## 2H-TaS2, two-dimensional crystal, 3 layers
LDA results
density of electronic states g(E) within roughly 0.2 eV on either side of the Fermi level: 0.745 states/eV per atom

## (010)-oriented InSc2N3 surface (Immm), 6.8 Å film
GGA-PBEsol results
mean NN distance: 2.219 Å
film thickness t from the outermost nuclear positions: 4.569 Å
minimum interatomic distance: 2.177 Å

## (001)-oriented NiAl2 surface (Immm), 16.0 Å film
LDA results
surface energy σ: 1.8 J/m²

## HfGe5N4O6 (Cm)
GGA-PBEsol results
calculated bandgap energy: 1.4 eV

## GeBiSbTe4 (C2/m), two-dimensional crystal, 2 layers
rev-vdW-DF2 results
mean NN distance: 2.972 Å
out-of-plane distance between the outermost atoms: 24.86 Å
average spacing between adjacent layers: 13.88 Å

## Zn2PBr (P3m1)
LDA results
remark: doubtful: it includes the strain energy of another functional's geometry
enthalpy of formation: -0.4 eV per atom

## NbW3S2Se6 (P1), V_W^0 (site 1 of 3), 24-atom cell
GFN1-xTB (tight binding) results
density of electronic states g(E) within roughly 0.4 eV on either side of the Fermi level: 0.507 states/eV per atom

## Ga5AlP3N3 (Cm)
SevenNet-l3i5 (machine-learned potential) results
V/N: 15 Å3/atom

## ScYN2, (11-20) thin film, about 8 Å thick
r²SCAN results
calculated bandgap energy: 1.5 eV

## (100)-oriented costibite CoSbS surface (Pmn21), 9.1 Å film
r²SCAN results
density of electronic states g(E) within roughly 0.2 eV on either side of the Fermi level: 0.579 states/eV per atom

## (110)-oriented ZrTiGe2Si2 surface (F222), 6.6 Å film
GGA-PBE results
surface energy σ: 1.5 J/m²

## Pd (Fm-3m), (111) surface, 15.7 Å film
PET-OMat-S (machine-learned potential) results
surface energy σ: 1.3 J/m²
lab value: Pd (fcc, Fm-3m): mean surface energy 2.1 J/m²

## SnSi3O8 (Immm)
HSE06@PBE results
calculated width of the largest electronic gap close to E_F: 5.225 eV
calculated HOMO-LUMO gap: 5.225 eV

## LaNiGa2 (Cmmm)
GGA-PBE results
enthalpy of formation: -0.6 eV per atom

## Be (P63/mmc)
GGA-PBEsol results
density of electronic states g(E) within roughly 0.4 eV on either side of the Fermi level: 0.068 states/eV per atom
directionally averaged bare plasma frequency: 5.684 eV
intraband plasma energy for polarisation parallel to the basal plane: 6.068 eV
c-axis Drude plasma frequency: 4.827 eV
⟨ρλ⟩ (orientational average): 19.24 10⁻¹⁶ Ω m²
product of resistivity and electron mean free path in the ab plane: 17.39 10⁻¹⁶ Ω m²

## MnP-type PdSi (Pnma), V_Pd^0, 32-atom cell, Pd-rich
GGA-PBEsol results
remark: doubtful: it includes the strain energy of another functional's geometry
E_f: 2.3 eV

## (110)-oriented B2 NiAl surface (Pm-3m), 10.1 Å film
GGA-PBE results
WF: 4.7 eV
lab value: work function 4.81 eV (CsCl structure (B2), (110) face, photoemission low-energy cutoff)

## HfN (P63/mmc)
r²SCAN results
enthalpy of formation: -1.9 eV per atom
lab value: HfN (Fm-3m): formation enthalpy -371 kJ/mol

## (110)-oriented CaH2 surface (Fm-3m), 11.4 Å film
GGA-PBEsol results
CBM depth below vacuum: 2.3 eV

## SrPbF4 (R-3m), (11-20) surface, 8.3 Å film
HSE06@PBE results
CBM depth below vacuum: 1.1 eV

## ordered MoSe1.5Te0.5, two-dimensional crystal
GGA-PBE results
remark: doubtful
E_vac − E_VBM: 5.0 eV

## ordered TiSi0.5Ge0.5 (C2/m)
PET-OMAD-S (machine-learned potential) results
remark: without LO-TO splitting
highest phonon wavenumber at q = 0 (without LO–TO splitting): 375 1/cm

## cristobalite-type GeO2 (P41212), O_i^0, 24-atom cell
PBE+D3 results
calculated width of the largest electronic gap close to E_F: 2.196 eV
calculated HOMO-LUMO gap: 2.196 eV
lab value: undoped GeO2 (rutile, P42/mnm): band gap 4.68 eV

## TaNi2 (I4/mmm)
GGA-PBEsol results
remark: doubtful: it includes the strain energy of another functional's geometry
enthalpy of formation: -0.3 eV per atom